Computed values

With r²SCAN, we obtain for CdTe, doped with 10^19.5 cm⁻³ P, grown at 800 °C with anion share 0.2 (remark: in holes, at the solubility limit) a log10 of the maximum achievable doping in cm⁻³ of 19.59.

Calculations on KZrS2 (R-3m) with DFT-PBE yield a magnetic moment of 0.0 μ_B/atom.

Calculations on C40 VSi2 (P6222) with DFT-r2SCAN yield a formation energy per atom of -0.5 eV atom⁻¹. In experiments on it, the formation enthalpy is -125.52 kJ/mol, or -0.43364 eV/atom (298 K).

With DFT-r2SCAN, we obtain for cubic Li3Pd (Fm-3m, #225) a cell volume per atom of 14 Å³ per atom. When it is measured, the volume is 14.80 Å³/atom (diffraction).

With DFT-HSE06, we obtain for trigonal CaBi2O6 (P-31m, #162) a computed bandgap energy of 2.7 eV.

Calculations on monoclinic Ac3Al3Si3O12N2 (C2, #5) with DFT-r2SCAN yield a formation energy per atom of -3.2 eV atom⁻¹.

With HSE06, with the vacuum from r²SCAN+rVV10, we obtain for the (100) surface of defect chalcopyrite HgAl2Se4 (I-4) an ionization energy of the lowest-energy surface (HSE06) of 7.09 eV and an E_vac − EC (HSE06) of 4.53 eV.

With PBE-D3(BJ), we obtain for AlPO4 with ATO topology at 320 K and 2.5 bar a framework energy above the quartz analogue of 8.06 kJ/mol per T.

Calculations on 2H-SnS2 (P-3m1) with DFT-HSE06 yield a computed minimum vertical gap between the valence and conduction bands of 2.74 eV. Experiment gives it a smallest direct gap of 2.88 eV (CdI2 type (C6), direct transition, optical absorption).

With PBE-D3, we obtain for Mg2(difluoroterephthalate)(difluoroterephthalate)(tetrazine) at +1% strain a −ΔE_ads(NF3) of 14.5 kJ/mol, a volumetric mass density of 0.744 g cm⁻³, a largest included sphere diameter of 9.05 Å and a limiting pore diameter of 7.4 Å.

With HSE06+D3, we obtain for tetragonal tin dioxide (P4_2/nmc, #137) a magnetic moment of 0.0 μ_B/atom.

Calculations on triclinic V2Mo2O11 (P-1, #2) with r²SCAN+rVV10 yield a mass per unit volume of 4.10 g cm⁻³, a decomposition energy (negative if stable) of 24 meV per atom and an atomisation energy per atom of 5.81 eV atom⁻¹.

Calculations on the (11-21) face of hexagonal LuAgGe (P-62m, #189) with PET-MAD yield a transition-state energy ETS for dissociative adsorption of NH3 (ML force field for both relaxation and energies) of -0.34 eV, a non-dissociative NH3 adsorption energy for structures optimised and evaluated with a machine-learning interatomic potential of -1.31 eV and a MLIP energy of adjacent coadsorbed NH3 fragments (MLIP-relaxed structures) of -2.62 eV.

With DFT-r2SCAN, we obtain for orthorhombic SrGdPt2 (Pmmn, #59) (remark: the magnetic order is undecided) a magnetic moment of 0.0 μ_B/atom.

With DFT-r2SCAN, we obtain for orthorhombic NaGe2N3 (Cmc2_1, #36) a mass per unit volume of 4.78 g cm⁻³ and an atomisation energy per atom of 4.21 eV atom⁻¹.

Calculations on the (010) face of monoclinic HgU2O7 (C2/m, #12) with r²SCAN+rVV10 yield a surface energy σ of 0.9 J m⁻².

Calculations on CrCl2 (C2/m) with r²SCAN+rVV10 yield a cell volume per atom of 22 Å³ per atom. In the lab, CrCl2 (Pnnm) shows a volume of 23.00 Å³/atom (diffraction).

With DFT-PBE, we obtain for the (210) face of tetragonal La2Fe (P4_2/mnm, #136) (nonmagnetic calculation) a surface energy σ of 0.6 J m⁻².

Calculations on orthorhombic potassium dihydrogen vanadate (P2_12_12_1, #19) with DFT-r2SCAN yield a magnetic moment of 0.0 μ_B/atom.

Calculations on the 4H polytype of SiC containing 10^19.4 Al dopant atoms/cm³ after growth at 2200 °C in a 10^−1 bar hydrogen ambient with anion share 0.9 with HSE06 with charged-cell correction (remark: hydrogen from H2 or its compound with the anion, whichever gives it the lower chemical potential) yield an acceptor level EA of 0.213 eV.

With band alignment (HSE06, as a correction to r²SCAN+rVV10), we obtain for the (11-20) face of LiNbO3-type magnesium metastannate (against: InP) a ΔEc relative to InP (HSE06) of -0.70 eV, a valence-band discontinuity ΔEv seen by holes from InP (HSE06 hybrid functional) of 3.48 eV and a minimum band offset relative to InP (HSE06) of -0.70 eV.

With DFT-r2SCAN, we obtain for MgNb3O3 (Pm-3m) a cell volume per atom of 12 Å³ per atom.

With r²SCAN+rVV10, we obtain for hexagonal NaC3 (P6_3/mmc, #194) a formation energy per atom of 0.0 eV atom⁻¹.

Calculations on the (001) surface of WGe2 (I4/mmm) with r²SCAN+rVV10 yield a surface energy σ of 2.0 J m⁻².

With DFT-PBEsol, we obtain for type-A epitaxial NiSi2 on 3 × 10²⁰ cm⁻³ doped Si with 1/3 aluminum occupancy in plane 1 a work of separation of 2.32 J m⁻².

Calculations on Gd2ScC2I (P-3m1) with DFT-r2SCAN (remark: the magnetic order is undecided) yield a largest site-resolved magnetic moment of 6.92 μ_B, a magnetic polarization J of 0.00 T and an energy by which FM order is favored over the best competing order of -0.9 meV per magnetic atom.

With r²SCANh, we obtain for cubic RhIrAs (F-43m, #216) a magnetic moment of 0.0 μ_B/atom.

Calculations on CsTlSnCl6 (F-43m) with r²SCAN+rVV10 yield a mass per unit volume of 4.34 g cm⁻³, a decomposition energy (negative if stable) of 6 meV per atom and an atomisation energy per atom of 3.20 eV atom⁻¹.

Calculations on tetragonal AgZn2GaS4 (I-4, #82) with r²SCAN+rVV10 yield a formation energy per atom of -0.8 eV atom⁻¹.

With DFT-r2SCAN, we obtain for trigonal Ni2GeTe (P3m1, #156) a mass per unit volume of 7.13 g cm⁻³, a decomposition energy (negative if stable) of 251 meV per atom, an atomisation energy per atom of 3.87 eV atom⁻¹ and a N(EF) of 0.52 per eV per atom.

With DFT-r2SCAN, we obtain for tetragonal tantalum pentoxide (I4_1/amd, #141) a cell volume per atom of 14 Å³ per atom. In experiments on Ta2O5 (Pmmm), the volume is 12.73 Å³/atom (diffraction).

Calculations on interstitial O (O_i) in orthorhombic ZrOsGe (Pnma, #62) with DFT-r2SCAN yield an interstitial oxygen binding energy of 2.06 eV, a volume change on inserting one O atom of 7.6 Å3 and a net cell magnetic moment change ΔM for one added O atom of 0.00 μ_B.